Formula  Symmetry  experiment  Functional  Remark  Highest Γ-point phonon frequency [cm^-1]
SrCu(OH)4·H2O  P2/c  -  r2SCAN  without LO-TO splitting  3779
RbFe2Te3  Cmcm  -  r²SCAN+rVV10  without LO-TO splitting  256
CaPO3F·2H2O  P-1  -  r²SCAN+rVV10  without LO-TO splitting  3686
R-MnO2  -  MnO2 (lambda, delithiated spinel, Fd-3m): highest zone-centre phonon = 640 cm⁻¹ (powder, ex situ Raman mapping)  r²SCAN+U  without LO-TO splitting  813